Computed values

indium(II) telluride-II, at p = 1.5 GPa by HSE12s => density of states within about 0.2 eV of the Fermi level 0.431 states/eV per atom, mean Fermi velocity 10.58 10⁵ m/s
BNT (NaBiTi2O6) (space group R3), +1.2% equibiaxial strain in (0001) by PBEsol (remark: doubtful) => hole mass (harmonic mean over directions) 2.213 m_e
AgIrRh4Ni2Al8 (space group Imm2) by PET-OMat-S (machine-learned potential) => shear modulus (Hill average) 42.59 GPa, Young's modulus (Hill average) 117.8 GPa, Poisson's ratio (Hill average) 0.383, longitudinal speed of sound in a polycrystal 5.313 km/s, transverse speed of sound in a polycrystal 2.310 km/s, elastic Debye temperature 325.5 K
Li2Ba2SbBi (space group P-6m2) by PET-MAD-S 1.6 (machine-learned potential) => elastic constant C44 23.72 GPa, Poisson's ratio (Hill average) 0.184, longitudinal speed of sound in a polycrystal 3.322 km/s, transverse speed of sound in a polycrystal 2.067 km/s, elastic Debye temperature 211.9 K
GaAlB2As4 (space group Imm2) by r2SCAN => energy of formation -0.08 eV/atom
zinc gallium sulfide (ZnGa2S4) (space group Fd-3m) by AM05 => mean electron mass 0.44 m_e
HfCu2 (space group I4/mmm) by rVV10 => density of states within about 0.2 eV of the Fermi level 0.477 states/eV per atom, mean Fermi velocity 2.659 10⁵ m/s
magnesium dicarbide (MgC2) (space group P42/mnm), +1.5% equibiaxial strain in (110) by PBEsol => volume 12.9 Å³/atom
Ga2AlN2P (space group P3m1) by r2SCAN+rVV10 => density of states within about 0.2 eV of the Fermi level 0.060 states/eV per atom
Ga4Se3S (space group Cm), Cm order with 50% unlike pairs by r2SCAN+D3(BJ)-ATM => volume 24.0 Å³/atom
ScSb2O4Cl (space group P4/mmm) by MGGAC => hole mass (harmonic mean over directions) 0.746 m_e
Mn5Ga2Al (space group I4/mmm) by PBEsol+DMFT (remark: not the ground state) => largest lasting moment of a d shell in the paramagnet 2.153 μB, largest instantaneous moment of a d shell 2.745 μB
Fe2Pt5Ni2Si (space group P4/mmm) by PBEsol+DMFT => largest lasting moment of a d shell in the paramagnet 2.598 μB, largest instantaneous moment of a d shell 2.807 μB
Hf3Zr3Ta2N2 (space group Fmmm) by r2SCAN => energy of formation -0.75 eV/atom
zinc orthosilicate-V (space group Imma), +1.5% equibiaxial strain in (001) by r2SCAN => volume 10.0 Å³/atom; vs experiment: unstrained Zn2SiO4 (Imma): volume = 9.90 Å³/atom (diffraction)
Ni8CuRhAl10 (space group I4/mmm) by r2SCAN => volume 12.0 Å³/atom
RhCoNi2Cu2 (space group Cm) by MACE-MPA-0 (machine-learned potential) => energy of formation 0.06 eV/atom
Ta6PtAl (space group Pm-3) by PBEsol => bulk modulus 219 GPa
VTi3S4Te4 (space group P3m1) by PBEsol+DMFT => largest lasting moment of a d shell in the paramagnet 1.256 μB, largest instantaneous moment of a d shell 2.315 μB, mass enhancement of the quasiparticles 1.894
tetragonal calcium titanium trioxide perovskite, uniaxial strain ε = -1.5% along [001] by PBEsol => volume 11.0 Å³/atom; vs experiment: unstrained CaTiO3 (I4/mcm): volume = 11.76 Å³/atom (298 K, diffraction)
AgSn (space group R-3m) by PBEsol => volume 21.1 Å³/atom
Na5AgAs2S8 (space group Pm), uniaxial strain ε = +1.5% along [010] by PBEsol => theoretical smallest direct gap 1.597 eV
Cu5Al4 (space group I4/mmm), uniaxial strain ε = -3% along [100] by PBEsol => theoretical band gap 0.00 eV
Cu3NbSe3Te (space group R3m) by DD-RSH-CAM => theoretical band gap 2.30 eV
KLuTe4 (space group P4/nbm) by r2SCAN => volume 33.6 Å³/atom
ZrTeSe4 (space group C2/m), +1.5% equibiaxial strain in (100) by PET-OMat-S+D3(BJ) (machine-learned potential) => volume 26.3 Å³/atom
CsCdCoH6 (space group P312), at p = 12 GPa by AM05 (remark: doubtful) => hole mass (harmonic mean over directions) 7.348 m_e
Ba2CoAgN (space group P4/mmm) by PBEsol => elastic constant C33 244.6 GPa, elastic constant C44 20.45 GPa, Poisson's ratio (Hill average) 0.289, longitudinal speed of sound in a polycrystal 3.978 km/s, transverse speed of sound in a polycrystal 2.168 km/s, elastic Debye temperature 253.9 K
Ti2AlSi2 (space group Immm) by PBEsol => volume 14.8 Å³/atom
Ta3WS6 (space group R3), uniaxial strain ε = +1.6% along [11-20] by r2SCAN => volume 17.6 Å³/atom
ordered Mg0.4Hg0.6Te (space group I-4m2) by PBEsol => elastic Debye temperature 147.5 K
Mo2InC (space group R3m) by r2SCAN => energy of formation -0.05 eV/atom